Computed values

* WC-type NbN, substitutional O on the N site, site fraction 1/18: DFT-PBE (remark: doubtful: it includes the strain energy of another functional's geometry) substitution energy E_sub -0.96 eV
* intermetallic RuRhAgAl (F-43m, no. 216), (1 1 0)-oriented surface, 4.4 Å thick layer: PET-OMat-S (machine-learned potential) surface energy σ 1.41 J/m2
* Pd₆GeSi₂ (P-62m, no. 189), (10-10)-oriented surface, 22.7 Å thick layer: r2SCAN+rVV10 DOS within ~0.2 eV of EF 0.204 states/eV per atom
* IrNi₃Ge₂Si₂ (Pm, no. 6): SCAN (remark: doubtful: it includes the strain energy of another functional's geometry) formation energy per atom -0.48 eV atom⁻¹
* TaVMoWO₁₁ (R3m, no. 160): DFT (LDA) average volume per atom 14.2 Å³/atom
* intermetallic CoCu (P-6m2, no. 187): DFT-PBE DOS within ~0.2 eV of EF 0.975 states/eV per atom, mean Fermi velocity ⟨vF⟩ 3.201 10⁵ m/s, electron spin polarization in an energy window around EF -64.51 %, highest spin magnetic moment among all atomic sites 1.585 μ_B
* GeSb₂Se₂Te₂, substitutional Bi on the Te site (site 1 of 2) in a sheet, site fraction 1/8: r2SCAN+rVV10 (remark: doubtful) net magnetic moment of the simulation cell (spin only) 0.995 μ_B
* cobalt nickel oxide (CoNiO₃) (R3c, no. 161): DFT-HSE06 calculated energy gap 0.00 eV
* Ni₄GeSi₃ (R3, no. 146), substitutional Fe on the Ni site (next to 1 Ge, 6 Ni and 6 Si), site fraction 1/16: DFT-PBE lattice parameter a 6.423 angstrom, unit-cell parameter c 7.982 angstrom, mean dopant–neighbour distance over the 13 closest atoms 2.605 angstrom, volume change per atom -0.760 %
* intermetallic IrGa₃ (P4₂/mnm, no. 136): PET-OMat-S (machine-learned potential) formation energy per atom -0.36 eV atom⁻¹ [expt.: formation enthalpy = -165 kJ/mol (298 K, direct synthesis calorimetry)]
* ZrSnGe2O8 (C222): rigid-ion Morse (force field) modulus of rigidity (Hill average) 81.40 GPa, isotropic Young's modulus in the Voigt–Reuss–Hill (VRH) scheme 216.0 GPa, highest Γ-point phonon frequency of the simulation cell 974.0 cm-1, mixing enthalpy with respect to I-4m2 SnGeO₄ and I-4m2 ZrGeO₄ -1.401 meV atom⁻¹, Poisson's ratio (Hill) 0.327, longitudinal wave velocity of the polycrystalline aggregate 7.532 km s⁻¹
* C (Fd-3m, no. 227): WC highest Γ-point phonon frequency of the simulation cell 1321 cm-1
* Sr₂F₃Cl (R3m, no. 160), (11-20)-oriented surface, 6.3 Å thick layer: PBE0@PBE calculated Eg (direct) 6.910 eV
* yttrium gallium oxide (YGaO₃) (R32, no. 155), neutral Ga-on-Y antisite defect, 40-atom cell, μi = μi(pure element): DFT-r2SCAN formation enthalpy 4.00 eV
* CoAgAl2 (P4/mmm), (110) surface, 8.1 Å film: DFT (LDA) vacuum work function 4.96 eV
* InGa3O6 (R3): DFT-PBE mixing enthalpy with respect to R-3c Ga₂O₃ and R-3c In₂O₃ 21.69 meV atom⁻¹
* InGa2P2As (Imm2): HSE06@PBE calculated energy gap 1.18 eV
* chalcopyrite CdGeAs₂, (1 1 0)-oriented surface, 8.4 Å thick layer: DFT-PBEsol IP 4.98 eV
* Pb3CdTe4 (R-3m): DFT-PBEsol lattice parameter a 4.481 angstrom, unit-cell parameter c 43.71 angstrom
* Sr₂H₃I (P-3m1, no. 164), (11-20)-oriented surface, 10.6 Å thick layer: DFT-PBE E_vac − E_CBM 1.27 eV
* 2H-AlP, (10-10)-oriented surface, 6.7 Å thick layer: r2SCAN+D3(BJ) (remark: doubtful: it includes the strain energy of another functional's geometry) surface energy σ 1.03 J/m2
* ZrSiO₄ (I4₁/amd, no. 141), (1 1 0)-oriented surface, 9.4 Å thick layer: SevenNet-0 (machine-learned potential) surface energy σ 1.12 J/m2
* aluminum niobium oxide (AlNbO₄) (Cmmm, no. 65), (1 0 0)-oriented surface, 9.5 Å thick layer: DFT-PBE vacuum work function 6.63 eV
* tungsten ruthenium oxide (WRuO₄) (Cmmm, no. 65): DFT-PBEsol formation energy per atom -1.62 eV atom⁻¹
* WMoSTe₃ (P3m1, no. 156), neutral S vacancy, 24-atom cell, μi = μi(pure element): rev-vdW-DF2 formation enthalpy 3.66 eV
* intermetallic CoRhAl (P3m1, no. 156), (11-20)-oriented surface, 4.0 Å thick layer: revPBE vacuum work function 4.10 eV
* HfTiN₂Cl₂ (P2₁/m, no. 11): PBE+D3(BJ) lattice parameter a 8.025 angstrom, lattice constant b 3.374 angstrom, unit-cell parameter c 8.867 angstrom, crystallographic density Dx 5.032 g/cm³, average nearest-neighbor distance 2.187 angstrom, lattice angle β of the conventional cell 116.6 degrees
* MgSiO₃ (C2/m, no. 12): SevenNet-0 (machine-learned potential) bulk elastic modulus 107 GPa [expt.: MgSiO3 (perovskite, Pnma): bulk modulus = 253 GPa (298 K, adiabatic)]
* vanadium tin selenide (VSnSe₄) (P2/m, no. 10): PBE+D3(BJ) lattice parameter a 5.673 angstrom, lattice constant b 3.560 angstrom, unit-cell parameter c 6.649 angstrom, crystallographic density Dx 6.007 g/cm³, average nearest-neighbor distance 2.538 angstrom, lattice angle β of the conventional cell 91.76 degrees
* indium phosphide (InP), (110) slab, approximately 12 Å thick, with As on the outermost P sites: DFT-PBE IP 4.91 eV
* corundum-type In₂O₃ (R-3c, no. 167): SevenNet-0 (machine-learned potential) formation energy per atom -1.60 eV atom⁻¹ [expt.: formation enthalpy = -925.92 kJ/mol (α, 298 K)]
* YPaO4 (I41/amd), (110) surface, 5.7 Å film: DFT-r2SCAN E_vac − E_CBM 1.47 eV